Simulation summary

Within PBE0, Heusler Ni₂HfAl is found to have a m_spin(Ni) of 0.00 μB.

Experiment gives Ni2MnGa (Fm-3m) an ordered moment of 0.24 μB (L2_1, for Ni, extrapolated to 0 K, polarised neutron scattering) and an ordered moment of 2.27 μB (for Mn, 230 K, Mn on Mn site). Ni₂MnGa (Fm3̄m, cubic) was studied in MS2, where its m_spin(Ni) equals 0.73 μB and its m_spin(Mn) equals 3.57 μB.

In the lab, NiTa2O6 (P42/mnm) shows an ordered moment of 1.6 μB (for Ni, 1.5 K, neutron powder diffraction). Within LAK, NiTa2O6 (P42/mnm) is found to have a m_spin(Ni) of 1.71 μB.

Experiment gives LiNiPO4 (Pnma) an ordered moment of 2.2 μB (olivine, for Ni). Within rVV10, LiNiPO4 (Pnma) is found to have a m_spin(Ni) of 1.56 μB.

Ni2TiAl (Fm-3m) was studied in HSEsol, where its m_spin(Ni) equals 0.20 μB.

Within B3LYP, Ni₂ZrAl (Fm3̄m, cubic) is found to have a m_spin(Ni) of 0.00 μB.

Experiment gives NiF2 (P42/mnm) an ordered moment of 2 μB (rutile, for Ni). Within r2SCAN+rVV10, rutile-type NiF₂ is found to have a m_spin(Ni) of 1.70 μB.

CaCu5-type LaNi5 (P6/mmm) was studied in r2SCANh, where its m_spin(Ni) equals 0.66 μB.

pyrite-type NiSe2 (Pa-3) was studied in vdW-DF2, where its m_spin(Ni) equals 0.72 μB.

Within DFT-HSE06, nickelphosphide (Ni₃P) is found to have a m_spin(Ni) of 0.82 μB.

Within r2SCAN0, TaNi3 (P21/m) is found to have a m_spin(Ni) of 0.96 μB.

Measurements on NiS2 (Pa-3) find an ordered moment of 1.17 μB (for Ni, 4.2 K, neutron powder diffraction). Within HSE06+D3, pyrite-type NiS2 (Pa-3) (remark: D3 may have made this false) is found to have a m_spin(Ni) of 1.49 μB.

Within HSE06+D3, La₄Ni₃O₁₀ (Cmce, orthorhombic) is found to have a m_spin(Ni) of 1.45 μB.

heazlewoodite (Ni₃S₂) was studied in revPBE, where its m_spin(Ni) equals 0.00 μB.

In the lab, NiCr2O4 (Fddd) shows an ordered moment of 1.83 μB (for Ni, 2 K, neutron powder diffraction) and an ordered moment of 1.49 μB (for Cr, 2 K, neutron powder diffraction). spinel NiCr₂O₄ (Fd3̄m, cubic) was studied in optB86b-vdW, where its m_spin(Ni) equals 1.26 μB and its m_spin(Cr) equals 2.23 μB.

Nd3Ni13B2 (P6/mmm) was studied in LAK (remark: 4f moments left out), where its m_spin(Ni) equals 0.77 μB.

Within HSEsol, infinite-layer LaNiO₂ is found to have a m_spin(Ni) of 1.07 μB.

As measured, Ni3TeO6 (R3) has an ordered moment of 2.03 μB (for Ni, neutron powder diffraction). Ni₃TeO₆ (R3, rhombohedral) was studied in r2SCAN0, where its m_spin(Ni) equals 1.75 μB.

In the lab, Ni (Fm-3m) shows an ordered moment of 0.62 μB (for Ni, neutron scattering). Ni (Fm-3m) was studied in r2SCAN+D4, where its m_spin(Ni) equals 0.81 μB.

Within vdW-DF-cx, C16 Zr₂Ni (I4/mcm, tetragonal) is found to have a m_spin(Ni) of 0.00 μB.

Measurements on NiI2 (R-3m) find an ordered moment of 1.6 μB (for Ni, at 4.2 K). Within HSE06+D3, CdCl2-type NiI₂ is found to have a m_spin(Ni) of 1.52 μB.

Ni₂TiIn (Fm3̄m, cubic) was studied in RPBE, where its m_spin(Ni) equals 0.00 μB and its m_spin(Ti) equals 0.00 μB.

In the lab, NiCl2 (R-3m) shows an ordered moment of 2.11 μB (CdCl2 type, for Ni). Within r2SCAN+U+rVV10, CdCl2-type NiCl₂ is found to have a m_spin(Ni) of 1.67 μB.

As measured, Ni2SiO4 (Pnma) has an ordered moment of 2.03 μB (for Ni, 2 K, neutron powder diffraction). gamma-Ni₂SiO₄ was studied in revPBE, where its m_spin(Ni) equals 1.57 μB.